Relaxed structures from a DFT study of Nb on Sr's site in SrTiO3 (Pm-3m)

They can include metastable forms and reference structures, such as a clean host or a free molecule. Learned potentials proposed many of the starting structures, and made any amorphous part.

A periodic cell (1 Nb, 36 O, 11 Sr and 12 Ti atoms, charge +3), relaxed in HSE06:
60
Lattice="3.9067 7.8133 3.9067 3.9067 3.9067 -7.8133 -3.9067 7.8133 -3.9067" pbc="T T T"
O 0.059 10.098 -9.653
O 1.767 13.527 -7.88
Sr 0.075 7.796 -7.821
O 2.108 9.862 -7.789
Sr 0.057 11.675 -7.729
O 3.884 5.205 -6.426
O 2.071 15.747 -6.116
O 3.849 13.633 -6.024
Ti 1.857 5.734 -5.903
O 2.183 7.782 -5.928
O -0.068 9.54 -5.929
Ti 2.031 13.623 -5.893
Ti 2.088 9.664 -5.781
O 1.892 11.759 -5.762
O 5.742 15.658 -5.79
O -0.053 6.081 -5.724
O 5.706 7.798 -5.688
Ti -1.91 9.838 -5.729
O 3.957 9.849 -5.635
O -2.53 7.822 -5.21
Sr 0.088 11.701 -3.96
O 2.152 5.925 -3.943
Sr 0.074 7.821 -3.889
Sr 3.932 7.783 -3.866
O 1.844 9.711 -3.918
O -1.811 10.045 -3.904
O 6.566 10.391 -3.891
Sr 3.945 11.701 -3.926
O 5.616 13.625 -3.942
O 2.052 13.93 -3.867
O 1.897 17.382 -3.931
Sr -0.016 3.878 -3.849
Nb -3.52 7.455 -3.532
O -1.875 7.768 -2.264
O -0.02 13.481 -2.208
O 2.058 3.879 -2.082
O 0.022 5.766 -2.09
O 3.941 9.694 -2.15
Ti 2.055 5.869 -2.035
O 2.061 11.784 -2.034
Ti 1.929 13.607 -1.988
O -0.055 2.138 -1.926
O 1.903 7.811 -1.898
Ti 2.055 9.72 -1.92
Ti -1.843 9.806 -1.945
O -0.031 9.811 -1.865
Ti -1.811 5.756 -1.836
O 3.897 5.951 -1.836
Ti 5.897 9.751 -1.843
O 5.552 11.756 -1.777
O 2.05 9.873 -0.078
Sr 0.046 3.845 0.028
O 1.817 5.75 0.006
Sr 0.059 7.812 0.006
Sr 3.932 7.805 0.022
Sr 0.051 11.677 0
O 1.642 13.616 0.055
O 1.974 7.838 1.719
Ti 2.045 5.884 1.81
Ti 2.041 9.699 2.005

A periodic cell (1 Nb, 36 O, 11 Sr and 12 Ti atoms, charge +2, net moment 1 μB), relaxed in HSE06 with forces of up to 0.15 eV/Å left:
60
Lattice="3.9067 7.8133 3.9067 3.9067 3.9067 -7.8133 -3.9067 7.8133 -3.9067" pbc="T T T"
Ti 1.864 9.82 -9.824
Ti 1.87 13.628 -9.78
O 1.882 11.724 -9.705
Sr 3.853 7.776 -7.831
O 2.007 9.751 -7.791
Sr -0.048 11.695 -7.843
Sr 3.85 11.719 -7.839
O 1.981 13.699 -7.792
Sr 3.851 15.666 -7.835
O 2.392 3.905 -6.13
O 3.985 6.074 -5.851
O -1.635 7.826 -5.887
O 1.827 7.764 -5.891
Ti 5.764 9.659 -5.933
Ti 1.872 9.779 -5.932
O 0.028 9.91 -5.903
O 2.096 11.731 -5.858
O 0.017 13.535 -5.894
Ti 1.856 13.65 -5.904
Ti 5.761 13.775 -5.947
O 1.807 15.685 -5.906
Ti 1.884 5.89 -5.837
O 3.94 9.599 -5.847
Ti -2.014 9.684 -5.756
O 3.929 13.842 -5.834
O 3.973 17.383 -5.816
O 5.711 11.723 -5.738
Nb 6.957 11.716 -4.172
Sr -0.018 11.683 -3.958
O 1.97 5.746 -3.946
O -1.824 5.832 -3.872
Sr -0.037 7.82 -3.877
Sr 3.832 7.797 -3.896
O -1.805 9.792 -3.878
O 1.941 9.772 -3.904
O 5.973 9.925 -3.932
Sr 3.721 11.742 -3.904
O 5.966 13.514 -3.926
O 1.869 13.713 -3.87
Sr 3.848 15.639 -3.912
Ti 1.876 5.817 -1.959
O 2.116 7.812 -1.983
Ti 1.87 9.752 -2.009
O 3.957 10.002 -2.004
O 3.971 13.466 -1.989
O -1.733 3.863 -1.919
O 1.78 3.869 -1.904
O 0.064 5.995 -1.915
O 0.056 9.638 -1.881
Ti 5.772 9.737 -1.895
O -1.725 11.766 -1.928
O 1.758 11.781 -1.943
Ti 1.871 13.734 -1.927
O 0.011 14.138 -1.692
O 2.041 5.891 0.027
Sr 3.864 7.797 -0.005
O 2.057 9.743 0.035
O 5.793 9.833 -0.012
Sr 3.84 11.75 -0.013
O 3.918 9.314 2.222

A periodic cell (1 Nb, 36 O, 11 Sr and 12 Ti atoms, charge +1), relaxed in HSE06 with forces of up to 0.21 eV/Å left:
60
Lattice="3.9067 7.8133 3.9067 3.9067 3.9067 -7.8133 -3.9067 7.8133 -3.9067" pbc="T T T"
Ti 1.889 9.824 -9.823
O 0.084 9.682 -9.528
O 1.697 13.614 -7.879
O 2.154 9.787 -7.783
Sr -0.021 11.67 -7.798
O 3.958 5.699 -6.31
O 3.924 13.724 -6.19
O 0.034 9.742 -6.024
O 1.966 15.659 -6.015
Ti 1.947 5.842 -5.928
O -1.842 7.789 -5.874
O 2.056 7.811 -5.908
Ti 1.948 9.721 -5.94
O 1.98 11.733 -5.854
Ti 1.878 13.649 -5.901
O 2.082 3.877 -5.823
O 5.83 7.826 -5.751
O 0.007 5.813 -5.719
Ti -1.948 9.721 -5.739
O 3.967 9.81 -5.656
O 0.021 13.663 -5.722
O 5.492 13.539 -3.963
O 2.111 13.723 -3.979
O 2.143 5.854 -3.896
Sr 0.012 7.772 -3.944
Sr 3.867 7.817 -3.907
O 1.811 9.739 -3.882
O -1.584 9.812 -3.879
O 6.253 10.153 -3.868
Sr 3.683 11.688 -3.939
Sr 0.013 11.752 -3.932
Sr 3.862 15.617 -3.906
Nb 6.914 12.191 -3.799
O 3.983 9.794 -2.176
O 0.068 5.862 -2.069
O 0.052 13.607 -2.137
Ti 1.918 5.87 -2.032
Ti -1.931 9.744 -1.968
Ti 1.91 9.774 -2.011
O 1.979 11.695 -1.987
O -1.814 3.845 -1.897
O 1.902 3.85 -1.938
O -1.847 7.787 -1.944
O 1.996 7.812 -1.927
Ti 5.804 9.727 -1.896
Ti 1.929 13.717 -1.931
O 0.042 9.775 -1.715
O 0.024 1.686 -1.35
Sr -0.048 11.844 -0.066
Sr 0.043 3.987 -0.039
Sr -0.029 7.783 -0.046
Sr 3.899 7.764 0.037
O 5.658 9.716 0.02
O 2.275 9.765 0.015
Sr 3.901 11.772 -0.048
O 1.88 13.591 0.016
O 1.859 5.887 0.062
Ti 1.837 9.842 1.787
Ti 1.957 5.899 1.927
O 2.028 7.859 2.024

A periodic cell (1 Nb, 36 O, 11 Sr and 12 Ti atoms, charge +1, net moment 2 μB), relaxed in HSE06 with forces of up to 0.13 eV/Å left:
60
Lattice="3.9067 7.8133 3.9067 3.9067 3.9067 -7.8133 -3.9067 7.8133 -3.9067" pbc="T T T"
Ti 1.879 9.822 -9.818
Ti 1.874 13.636 -9.803
O 1.852 11.712 -9.695
Sr -0.03 11.72 -7.855
Sr 3.85 7.772 -7.813
O 2.001 9.739 -7.793
Sr 3.848 11.726 -7.839
O 1.983 13.693 -7.778
Sr 3.859 15.655 -7.841
O 2.419 3.905 -6.128
O -1.617 7.738 -5.903
O 1.793 7.765 -5.897
Ti 5.76 9.663 -5.925
Ti 1.865 9.783 -5.928
O 0.033 9.936 -5.916
O 2.106 11.721 -5.876
O 0.013 13.537 -5.899
Ti 1.861 13.655 -5.9
O 1.801 15.676 -5.904
Ti 1.892 5.895 -5.83
O 3.966 6.094 -5.826
O 3.932 9.579 -5.846
Ti -2.007 9.712 -5.79
O 3.936 13.854 -5.843
O 3.982 17.357 -5.837
O 5.681 11.721 -5.741
Nb 6.961 11.722 -4.183
O -1.818 5.81 -3.87
O 1.955 5.756 -3.949
Sr -0.061 7.845 -3.878
Sr 3.828 7.795 -3.885
O 1.924 9.763 -3.916
O 5.963 9.924 -3.937
Sr -0.02 11.693 -3.95
Sr 3.717 11.742 -3.906
O 5.945 13.524 -3.919
O 1.871 13.68 -3.894
Sr 3.857 15.636 -3.927
O -1.81 9.81 -3.804
Ti 1.873 5.81 -1.952
O 2.132 7.83 -1.981
Ti 1.874 9.768 -2.004
O 3.963 10.003 -2.021
O 3.979 13.417 -1.993
O -1.704 3.859 -1.917
O 1.767 3.943 -1.884
O 0.049 6.036 -1.909
O 0.054 9.62 -1.854
Ti 5.788 9.738 -1.9
O 1.755 11.736 -1.949
O -1.72 11.773 -1.914
Ti 1.893 13.77 -1.914
O 0.002 14.123 -1.698
O 5.813 9.848 -0.056
O 2.043 5.911 0.038
Sr 3.862 7.791 -0.014
O 2.081 9.744 0.037
Sr 3.849 11.749 -0.019
Ti 1.872 9.867 1.868
O 3.877 9.273 2.245

A periodic cell (1 Nb, 36 O, 11 Sr and 12 Ti atoms, charge +2, net moment 1 μB), relaxed in HSE06 with forces of up to 0.16 eV/Å left:
60
Lattice="3.9067 7.8133 3.9067 3.9067 3.9067 -7.8133 -3.9067 7.8133 -3.9067" pbc="T T T"
O -0.004 10.231 -10.054
Sr 0.074 7.758 -7.796
O -1.856 9.707 -7.81
O 1.843 9.805 -7.845
Sr 0.051 11.714 -7.801
O 1.895 13.649 -7.839
O 3.915 5.4 -6.099
O 3.866 9.91 -5.957
Ti 2.035 5.718 -5.868
O 2.158 7.798 -5.881
O 5.638 7.765 -5.886
Ti -1.863 9.791 -5.899
O 3.861 13.543 -5.882
O 2.164 15.706 -5.915
O 5.652 15.668 -5.889
O -0.056 6.073 -5.835
O -0.046 9.541 -5.795
Ti 2.059 9.685 -5.804
O 1.796 11.76 -5.819
Ti 2.031 13.62 -5.839
O 2.043 5.833 -3.962
Sr 0.055 3.886 -3.89
O -2.033 6.011 -3.889
Sr 0.184 7.773 -3.896
O -2.071 9.616 -3.888
O 5.712 9.743 -3.949
O 1.997 9.764 -3.913
Sr 0.077 11.717 -3.896
Sr 3.953 11.68 -3.925
O 5.767 13.705 -3.943
O 1.932 13.799 -3.873
Sr 3.937 7.819 -3.842
Nb -3.051 7.805 -3.634
O -1.789 7.811 -2.073
O -0.057 2.15 -2.017
O -0.011 5.691 -1.967
O 1.825 7.809 -1.953
Ti 5.919 9.762 -2.01
O -0.018 9.93 -1.984
Ti 2.027 13.637 -1.975
O 2.113 3.852 -1.915
Ti -1.85 5.756 -1.862
Ti 2.061 5.871 -1.884
O 3.906 6.018 -1.937
O 3.903 9.619 -1.902
Ti 2.035 9.744 -1.877
Ti -1.85 9.87 -1.874
O 5.548 11.729 -1.922
O 2.095 11.769 -1.932
O -0.066 13.454 -1.95
O 1.523 15.626 -1.689
Sr 0.066 3.853 0.021
O 1.958 5.833 -0.034
Sr 0.071 7.804 0.028
O 1.902 9.784 -0.03
Sr 0.063 11.739 0.023
Sr 3.95 7.821 0.05
O 2.043 7.808 1.885
Ti 2.04 5.898 2.005
Ti 2.044 9.706 2.023

A periodic cell (1 Nb, 36 O, 11 Sr and 12 Ti atoms, charge +3), relaxed in DD-RSH-CAM with forces of up to 0.12 eV/Å left:
60
Lattice="3.9067 7.8133 3.9067 3.9067 3.9067 -7.8133 -3.9067 7.8133 -3.9067" pbc="T T T"
O 0.065 10.1 -9.653
O 1.788 13.535 -7.884
Sr 0.07 7.792 -7.82
O 2.106 9.852 -7.789
Sr 0.056 11.685 -7.728
O 3.883 5.195 -6.42
O 2.07 15.747 -6.096
O 3.851 13.636 -6.013
Ti 1.85 5.737 -5.907
O 2.167 7.78 -5.925
O -0.068 9.555 -5.918
Ti 2.024 13.631 -5.897
Ti 2.08 9.674 -5.788
O 1.9 11.755 -5.771
O 5.751 15.658 -5.788
O -0.059 6.064 -5.732
O 5.718 7.796 -5.699
Ti -1.923 9.848 -5.729
O 3.961 9.842 -5.654
O -2.52 7.816 -5.198
Sr 0.088 11.704 -3.967
O 2.136 5.919 -3.945
Sr 0.075 7.82 -3.9
Sr 3.928 7.784 -3.87
O 1.866 9.712 -3.918
O -1.817 10.044 -3.901
O 6.575 10.381 -3.88
Sr 3.939 11.703 -3.932
O 5.621 13.625 -3.94
O 2.043 13.911 -3.866
O 1.9 17.399 -3.925
Sr -0.016 3.874 -3.85
Nb -3.516 7.451 -3.525
O -1.879 7.764 -2.267
O -0.019 13.489 -2.206
O 2.053 3.884 -2.069
O 0.023 5.77 -2.082
O 3.945 9.694 -2.134
Ti 2.047 5.871 -2.034
Ti -1.832 9.808 -1.957
O 2.05 11.776 -2.025
Ti 1.916 13.598 -1.987
O -0.051 2.137 -1.925
O 3.903 5.943 -1.858
O 1.914 7.811 -1.908
Ti 2.05 9.722 -1.925
O -0.023 9.801 -1.878
Ti -1.813 5.756 -1.836
Ti 5.889 9.765 -1.837
O 5.556 11.75 -1.781
O 2.045 9.861 -0.075
Sr 0.043 3.851 0.032
O 1.834 5.765 0
Sr 0.062 7.819 0.011
Sr 3.93 7.807 0.013
Sr 0.045 11.674 0.007
O 1.638 13.615 0.063
O 1.976 7.837 1.73
Ti 2.045 5.891 1.804
Ti 2.035 9.703 2.001

A periodic cell (1 Nb, 36 O, 11 Sr and 12 Ti atoms, charge +2, net moment 1 μB), relaxed in DD-RSH-CAM:
60
Lattice="3.9067 7.8133 3.9067 3.9067 3.9067 -7.8133 -3.9067 7.8133 -3.9067" pbc="T T T"
Ti 1.872 9.821 -9.818
Ti 1.876 13.625 -9.775
O 1.907 11.723 -9.7
Sr 3.849 7.779 -7.831
O 1.997 9.759 -7.789
Sr -0.046 11.693 -7.838
Sr 3.844 11.719 -7.847
O 1.975 13.687 -7.791
Sr 3.849 15.662 -7.837
O 2.358 3.905 -6.129
O -1.653 7.824 -5.888
O 1.848 7.766 -5.894
Ti 5.758 9.658 -5.936
Ti 1.879 9.778 -5.926
O 0.029 9.889 -5.894
O 2.073 11.731 -5.857
O 0.015 13.554 -5.891
Ti 1.861 13.653 -5.899
Ti 5.758 13.777 -5.949
O 1.826 15.682 -5.909
Ti 1.896 5.893 -5.833
O 3.985 6.05 -5.847
O 3.937 9.62 -5.848
O 3.928 13.822 -5.834
O 3.977 17.404 -5.819
Ti -2.003 9.687 -5.75
O 5.728 11.723 -5.743
Nb 6.95 11.717 -4.174
Sr -0.013 11.676 -3.958
O -1.83 5.83 -3.872
O 1.972 5.752 -3.945
Sr -0.038 7.816 -3.877
Sr 3.833 7.792 -3.893
O -1.813 9.795 -3.876
O 1.942 9.77 -3.903
O 5.975 9.929 -3.937
Sr 3.716 11.745 -3.896
O 5.97 13.514 -3.929
O 1.873 13.715 -3.871
Sr 3.846 15.647 -3.913
Ti 1.883 5.818 -1.957
O 2.092 7.813 -1.984
Ti 1.874 9.754 -2.005
O 3.959 9.976 -2.002
O 3.977 13.489 -1.988
O -1.752 3.861 -1.92
O 1.794 3.869 -1.905
O 0.064 5.973 -1.919
O 0.055 9.655 -1.891
Ti 5.782 9.732 -1.893
O -1.748 11.767 -1.926
O 1.777 11.779 -1.945
Ti 1.877 13.741 -1.918
O 0.009 14.116 -1.706
O 2.034 5.885 0.027
Sr 3.864 7.8 -0.006
O 2.046 9.746 0.034
O 5.801 9.829 -0.016
Sr 3.835 11.758 -0.017
O 3.92 9.336 2.208

A periodic cell (1 Nb, 36 O, 11 Sr and 12 Ti atoms, charge +1), relaxed in DD-RSH-CAM with forces of up to 0.15 eV/Å left:
60
Lattice="3.9067 7.8133 3.9067 3.9067 3.9067 -7.8133 -3.9067 7.8133 -3.9067" pbc="T T T"
Ti 1.893 9.82 -9.82
O 0.08 9.683 -9.547
O 1.717 13.616 -7.878
O 2.139 9.783 -7.786
Sr -0.019 11.667 -7.8
O 3.955 5.702 -6.295
O 3.919 13.719 -6.164
O 0.035 9.743 -6.008
O 1.962 15.662 -6.006
Ti 1.947 5.848 -5.92
O -1.842 7.788 -5.879
O 2.05 7.816 -5.903
Ti 1.95 9.728 -5.935
O 1.974 11.735 -5.859
Ti 1.882 13.654 -5.904
O 2.074 3.878 -5.844
O 5.839 7.832 -5.755
O 5.932 11.772 -5.779
O 0.009 5.813 -5.733
Ti -1.943 9.717 -5.733
O 3.965 9.812 -5.68
O 0.02 13.659 -5.743
O 5.517 13.549 -3.961
O 2.096 13.72 -3.979
O 2.128 5.846 -3.892
Sr 0.011 7.772 -3.939
Sr 3.869 7.815 -3.909
O 1.831 9.741 -3.889
O -1.599 9.806 -3.88
O 6.226 10.146 -3.873
Sr 3.678 11.688 -3.938
Sr 0.013 11.752 -3.924
Sr 3.861 15.621 -3.902
Nb 6.923 12.192 -3.79
O 3.976 9.79 -2.156
O 0.067 5.859 -2.054
O 0.053 13.612 -2.121
Ti 1.923 5.869 -2.02
Ti -1.928 9.736 -1.97
Ti 1.914 9.772 -2.01
O 1.978 11.692 -1.985
O -1.826 3.846 -1.908
O 1.909 3.85 -1.935
O -1.846 7.786 -1.94
O 1.991 7.81 -1.943
Ti 5.809 9.729 -1.901
Ti 1.934 13.713 -1.929
O 0.041 9.771 -1.74
O 0.022 1.695 -1.363
Sr -0.031 7.782 -0.051
Sr -0.044 11.837 -0.063
Sr 0.047 3.988 -0.039
Sr 3.898 7.765 0.032
O 5.68 9.722 0.015
O 2.245 9.759 0.014
Sr 3.897 11.773 -0.048
O 1.898 13.591 0.014
O 1.872 5.893 0.06
Ti 1.835 9.84 1.793
Ti 1.964 5.901 1.929

A periodic cell (1 Nb, 36 O, 11 Sr and 12 Ti atoms, charge +1), relaxed in DD-RSH-CAM with forces of up to 0.17 eV/Å left:
60
Lattice="3.9067 7.8133 3.9067 3.9067 3.9067 -7.8133 -3.9067 7.8133 -3.9067" pbc="T T T"
Ti 1.893 9.816 -9.806
Ti 1.891 13.601 -9.777
O 0.087 9.687 -9.554
Sr 3.864 11.707 -7.852
O 1.712 13.638 -7.883
O 2.146 9.784 -7.789
Sr -0.038 11.671 -7.794
O 3.94 5.677 -6.3
O 3.95 13.712 -6.099
O 0.036 9.777 -6.014
O 1.97 15.661 -5.988
O -1.822 7.795 -5.905
Ti 1.934 9.737 -5.916
O 1.987 11.765 -5.869
Ti 1.878 13.647 -5.868
Ti 1.907 5.897 -5.826
O 5.814 7.831 -5.793
O 2.05 7.892 -5.839
O 0.022 5.817 -5.729
Ti -1.966 9.741 -5.718
O 3.974 9.837 -5.657
O 0.025 13.665 -5.7
Nb 6.946 11.978 -3.954
O 5.715 13.537 -3.976
O 2.116 13.718 -3.964
Sr -0.02 7.808 -3.907
Sr 3.848 7.833 -3.86
O -1.63 9.792 -3.89
O 1.824 9.792 -3.874
O 6.282 10.028 -3.936
Sr 0.01 11.729 -3.916
Sr 3.735 11.735 -3.902
Sr 3.871 15.62 -3.885
O 2.152 5.833 -3.832
O 3.986 9.806 -2.16
O 0.054 5.868 -2.068
O 6.037 11.679 -2.134
O 0.066 13.649 -2.136
Ti 1.908 5.877 -1.995
Ti 1.89 9.789 -2.001
O 1.976 11.708 -1.954
O 1.887 3.842 -1.909
O -1.822 3.864 -1.935
O -1.851 7.793 -1.927
O 1.989 7.817 -1.936
Ti 5.811 9.72 -1.891
Ti 1.906 13.728 -1.924
O 0.035 9.774 -1.758
O 0.03 1.686 -1.509
Sr -0.046 11.791 -0.06
Sr -0.019 3.917 -0.041
Sr 3.891 7.79 0.031
O 2.219 9.752 0.018
O 5.69 9.784 -0.032
Sr 3.866 11.776 -0.032
O 1.881 13.629 0.012
O 1.844 5.896 0.055
Ti 1.87 9.855 1.819
Ti 1.91 5.807 1.901
O 2.072 7.836 2.066

A periodic cell (1 Nb, 36 O, 11 Sr and 12 Ti atoms, charge +1, net moment 2 μB), relaxed in DD-RSH-CAM with forces of up to 0.16 eV/Å left:
60
Lattice="3.9067 7.8133 3.9067 3.9067 3.9067 -7.8133 -3.9067 7.8133 -3.9067" pbc="T T T"
Ti 1.875 9.813 -9.807
Ti 1.876 13.634 -9.785
O 1.884 11.721 -9.699
Sr 3.855 7.781 -7.831
O 1.999 9.751 -7.793
Sr -0.044 11.702 -7.838
Sr 3.857 11.719 -7.828
O 1.972 13.695 -7.793
Sr 3.852 15.664 -7.833
O 2.297 3.907 -6.08
Ti 1.907 5.87 -5.859
O -1.657 7.819 -5.888
O 1.831 7.784 -5.86
O 3.929 9.597 -5.851
Ti 5.768 9.683 -5.914
Ti 1.892 9.765 -5.908
O 0.029 9.904 -5.891
O 2.091 11.727 -5.86
O 0.016 13.541 -5.878
Ti 1.881 13.663 -5.891
Ti 5.769 13.752 -5.927
O 1.814 15.663 -5.875
O 3.973 6.068 -5.83
Ti -1.996 9.707 -5.787
O 5.662 11.721 -5.794
O 3.923 13.843 -5.847
O 3.967 17.386 -5.796
Nb 7.005 11.719 -4.221
O 1.903 2.013 -3.909
O -1.847 5.83 -3.876
O 1.974 5.761 -3.928
Sr -0.024 7.817 -3.882
Sr 3.848 7.802 -3.898
O -1.825 9.791 -3.878
O 1.942 9.783 -3.9
O 5.934 9.835 -3.91
Sr -0.019 11.692 -3.946
Sr 3.745 11.739 -3.895
O 5.923 13.602 -3.908
O 1.899 13.692 -3.876
Sr 3.867 15.633 -3.91
Ti 1.892 5.833 -1.962
O 2.102 7.81 -1.984
Ti 1.879 9.771 -1.987
O 3.949 9.963 -1.987
O 3.963 13.486 -1.967
O -1.75 3.867 -1.94
O 1.79 3.872 -1.902
O 0.055 5.989 -1.925
O 0.049 9.639 -1.891
Ti 5.8 9.753 -1.93
O -1.743 11.759 -1.944
O 1.783 11.759 -1.939
Ti 1.891 13.745 -1.917
O 0.019 14.065 -1.761
O 2.019 5.878 0.021
Sr 3.876 7.808 -0.027
O 2.038 9.75 0.026
Sr 3.854 11.749 -0.008
O 3.932 9.383 2.154

A periodic cell (1 Nb, 36 O, 11 Sr and 12 Ti atoms, charge +2, net moment 1 μB), relaxed in DD-RSH-CAM with forces of up to 0.15 eV/Å left:
60
Lattice="3.9067 7.8133 3.9067 3.9067 3.9067 -7.8133 -3.9067 7.8133 -3.9067" pbc="T T T"
O -0.004 10.208 -10.028
Sr 0.074 7.754 -7.796
O -1.872 9.714 -7.797
O 1.859 9.797 -7.848
Sr 0.053 11.715 -7.801
O 1.895 13.658 -7.84
O 3.911 5.412 -6.091
Ti 2.038 5.718 -5.879
O 2.137 7.799 -5.876
O 5.66 7.763 -5.891
Ti -1.868 9.795 -5.91
O 3.865 9.89 -5.941
O 3.859 13.561 -5.882
O 2.144 15.709 -5.904
O 5.671 15.669 -5.89
O -0.062 6.054 -5.833
O -0.046 9.566 -5.801
Ti 2.052 9.693 -5.808
O 1.822 11.762 -5.825
Ti 2.025 13.63 -5.845
O 2.041 5.827 -3.96
Sr 0.063 3.878 -3.892
O -2.044 6.015 -3.884
Sr 0.199 7.767 -3.909
O -2.071 9.603 -3.881
O 5.724 9.737 -3.944
O 1.99 9.765 -3.916
Sr 0.08 11.72 -3.906
Sr 3.956 11.684 -3.927
O 5.763 13.71 -3.941
O 1.933 13.789 -3.87
Sr 3.936 7.824 -3.838
Nb -3.035 7.807 -3.636
O -1.801 7.811 -2.07
O -0.059 2.131 -2.003
O -0.011 5.708 -1.973
O 1.843 7.805 -1.959
Ti 5.919 9.773 -2.032
O -0.019 9.913 -1.981
O -0.071 13.475 -1.955
Ti 2.021 13.635 -1.977
O 2.091 3.855 -1.903
Ti -1.848 5.755 -1.864
Ti 2.054 5.872 -1.892
O 3.904 5.998 -1.935
O 3.896 9.641 -1.911
Ti 2.034 9.746 -1.88
Ti -1.847 9.869 -1.876
O 5.563 11.726 -1.922
O 2.073 11.763 -1.92
O 1.554 15.63 -1.682
Sr 0.068 3.855 0.024
O 1.952 5.845 -0.031
Sr 0.076 7.801 0.033
Sr 3.954 7.826 0.042
O 1.912 9.771 -0.026
Sr 0.068 11.734 0.026
O 2.02 7.807 1.888
Ti 2.035 5.898 1.989
Ti 2.037 9.707 2.018

A periodic cell (36 O, 12 Sr and 12 Ti atoms), relaxed in HSE06 with forces of up to 0.15 eV/Å left:
60
Lattice="3.9067 7.8133 3.9067 3.9067 3.9067 -7.8133 -3.9067 7.8133 -3.9067" pbc="T T T"
O -0.042 9.873 -9.795
Sr 0.026 7.805 -7.799
O 1.906 9.793 -7.835
Sr 0.021 11.711 -7.799
O 1.93 13.662 -7.827
O 3.865 5.759 -5.863
O -0.039 5.966 -5.883
O 2.019 7.824 -5.898
O 5.722 7.812 -5.859
O -0.042 9.669 -5.861
O 3.862 9.871 -5.887
O 1.814 11.737 -5.863
O 3.863 13.581 -5.861
O 2.014 15.644 -5.887
O 5.72 15.632 -5.864
Ti 1.985 5.827 -5.824
Ti 1.989 9.737 -5.829
Ti -1.913 9.766 -5.841
Ti 1.989 13.641 -5.839
Sr 0.018 3.903 -3.89
O 1.909 5.879 -3.927
Sr -3.88 7.815 -3.888
Sr 0.022 7.812 -3.889
Sr 3.929 7.803 -3.89
O -1.998 9.786 -3.922
O 1.936 9.761 -3.93
O 5.809 9.79 -3.922
Sr 0.026 11.717 -3.893
Sr 3.924 11.711 -3.888
O 1.909 13.699 -3.918
O 5.835 13.66 -3.927
O -0.039 2.054 -1.979
O 2.012 3.906 -1.985
O -0.042 5.763 -1.958
O 3.862 5.968 -1.978
O -1.885 7.816 -1.986
O 1.814 7.818 -1.955
O 3.868 9.67 -1.956
O -0.042 9.867 -1.979
O 2.013 11.727 -1.989
O -0.043 13.572 -1.952
Ti -1.917 5.863 -1.926
Ti 1.991 5.864 -1.923
Ti 5.899 9.743 -1.929
Ti -1.919 9.77 -1.937
Ti 1.99 9.765 -1.921
O 5.718 11.731 -1.949
Ti 1.99 13.677 -1.93
O 1.817 15.63 -1.946
Sr 0.018 3.905 0.017
O 1.93 5.843 -0.022
Sr 0.028 7.809 0.02
Sr 3.928 7.809 0.02
O 1.906 9.787 -0.025
O 5.84 9.755 -0.011
Sr 0.021 11.713 0.017
O 1.932 13.663 -0.019
O 2.018 7.816 1.921
Ti 1.987 5.863 1.981
Ti 1.994 9.775 1.988

A periodic cell (36 O, 12 Sr and 12 Ti atoms), relaxed in DD-RSH-CAM with forces of up to 0.15 eV/Å left:
60
Lattice="3.9067 7.8133 3.9067 3.9067 3.9067 -7.8133 -3.9067 7.8133 -3.9067" pbc="T T T"
O -0.043 9.836 -9.782
Sr 0.019 7.803 -7.796
Sr 3.929 7.813 -7.79
O 1.91 9.781 -7.83
Sr 0.022 11.714 -7.796
O 1.924 13.677 -7.824
O 3.865 5.797 -5.861
O -0.041 5.932 -5.878
O 1.987 7.826 -5.88
O 5.754 7.818 -5.857
O -0.042 9.708 -5.863
O 3.866 9.842 -5.881
O 1.845 11.733 -5.858
O 3.863 13.61 -5.865
O 1.986 15.641 -5.882
O 5.755 15.627 -5.86
Ti 1.981 5.835 -5.83
Ti 1.986 9.743 -5.83
Ti -1.923 9.768 -5.845
Ti 1.984 13.644 -5.843
Ti 5.89 13.677 -5.828
Sr 0.02 3.907 -3.884
O 1.917 5.88 -3.922
Sr -3.882 7.81 -3.894
Sr 0.009 7.809 -3.892
Sr 3.933 7.808 -3.886
O -1.994 9.782 -3.916
O 1.925 9.759 -3.923
O 5.82 9.781 -3.92
Sr 0.021 11.717 -3.885
Sr 3.918 11.71 -3.885
O 1.908 13.69 -3.918
O 5.831 13.668 -3.925
O -0.045 2.02 -1.971
O 1.984 3.909 -1.97
O -0.043 5.795 -1.958
O 3.861 5.93 -1.967
O -1.929 7.817 -1.976
O 1.846 7.816 -1.963
O 3.862 9.708 -1.954
O -0.044 9.838 -1.971
O 1.979 11.725 -1.968
O 5.753 11.732 -1.954
O -0.043 13.609 -1.959
O 1.847 15.631 -1.961
Ti -1.923 5.859 -1.926
Ti 1.983 5.864 -1.924
Ti 5.89 9.745 -1.935
Ti -1.923 9.775 -1.937
Ti 1.981 9.764 -1.919
Ti 1.984 13.678 -1.932
O 1.925 5.858 -0.013
Sr 0.012 7.813 0.012
Sr 3.929 7.812 0.012
O 1.911 9.778 -0.016
O 5.831 9.765 -0.01
Sr 0.022 11.715 0.018
O 1.926 13.661 -0.014
O 1.978 7.814 1.925
Ti 1.984 5.859 1.979
